Formula	Method	E_iso [GPa]	c11 [GPa]	c33 [GPa]	c44 [GPa]	c66 [GPa]	lab value
cubic perovskite europium titanate	r2SCAN	285	363	363	106	106	Young's modulus 280 GPa (from the resonant ultrasound elastic moduli of Li et al.), C11 307.2 GPa (cubic perovskite, single crystal, 288 K, resonant ultrasound spectroscopy), C44 116.3 GPa (cubic perovskite, single crystal, 288 K, resonant ultrasound spectroscopy)